Task: estimate the PBEsol+DMFT result for Ni₄PdCr (F4̄3m, no. 216) (same cell size and shape as WPdNi₄).
Answer: highest long-lived on-site d-electron moment in the paramagnetic (PM) phase 4.052 μ_B and largest instantaneous d-shell moment m_inst 4.188 μ_B

Q: What does BEEF-vdW give for TiNiRu5 (P4/mmm)?
A: The volume per atom is 15 Å3/atom.

Q: What does DFT-HSE06 give for Ir₂MoTa (I4̄m2, no. 119)?
A: The formation energy from the elements is -0.4 eV per atom.

Task: estimate the DFT-HSE06 result for Bi₂In₂AuAg (F222, no. 22) (remark: doubtful: it relaxed to a cell whose proportions differ from the given one's by over 8%).
Answer: computed E_g 0.0 eV

Task: estimate the r²SCAN+SOC result for ordered Hf₀.₅ZrTi₀.₅N (Pm, no. 6).
Answer: formation energy from the elements -1.4 eV per atom

Task: estimate the DFT-PBEsol result for LiCuSe (P-6m2) (remark: without LO-TO splitting).
Answer: highest optical phonon frequency at Γ 241 1/cm

Q: What does DFT-PBEsol give for Rb2CsTeH (P4/mmm)?
A: The lowest Γ-point phonon frequency excluding acoustic modes (imaginary reported as negative) is 32.30 1/cm, the mean clamped-ion dielectric constant is 4.210, the polarization-averaged long-wavelength refractive index is 2.052 and the optical anisotropy Δn (n_e − n_o) is -0.002.

Q: What does DFT-HSE06 give for W (Pm3̄n, no. 223) ((110) in-plane biaxial strain of +1.2%)?
A: The density of electronic states g(E) within roughly 0.2 eV on either side of the Fermi level is 0.261 states/eV per atom, the strain energy is 7.454 meV atom⁻¹ and the avg. in-plane stress (+ = tension) is 6.194 GPa.

Q: What does r²SCAN-L give for AlGa₂BSb₄ (I4̄2m, no. 121)?
A: The computed lowest direct band-gap energy E_dir is 0.948 eV.

Task: estimate the HISS result for GaCuBaSi₂ (I4̄m2, no. 119) (remark: without LO-TO splitting).
Answer: highest optical phonon frequency at Γ 395 1/cm

Q: What does TPSS give for PdNiCa₂ (Fm3̄m, no. 225)?
A: The volume per atom is 21 Å3/atom.

Task: estimate the WC result for Co₂Si (Fm3̄m, no. 225) ((001) in-plane biaxial strain of +2%).
Answer: density of electronic states g(E) within roughly 0.2 eV on either side of the Fermi level 1.477 states/eV per atom, mean Fermi velocity ⟨v_F⟩ 2.924 10⁵ m/s, spin polarisation in the vicinity of the Fermi level -34.04 % and highest spin moment of any atom 0.241 μ_B

Task: estimate the DFT-PBEsol result for Pd₂CaGe₂ (I4/mmm, no. 139).
Answer: computed E_g 0.0 eV
Experiment gives Pd2CaGe2 (I4/mmm) a band gap of 0 eV (a metal, no gap).

Task: estimate the DFT-r2SCAN result for NbRb₂SeCl₅ (I4mm, no. 107) (at p = 6 GPa).
Answer: static dielectric constant ε_0 7

Q: What does MACE-MPA-0 (machine-learned potential) give for GaAlMg₃Se₆ (R3m, no. 160)?
A: The K_0 is 39 GPa.

Task: estimate the LDA+U result for Rb3CuI2 (Immm) (+1% biaxial strain in the (001) plane).
Answer: computed lowest direct band-gap energy E_dir 2.382 eV